DFT results

According to a hybrid's calculation of manganese's light (HSE06 ΔSCF on r2SCAN+U's structure, scaled to measurement), MgZnSiO4 in Imma has an energy of Mn²⁺'s emission of 1.64 eV.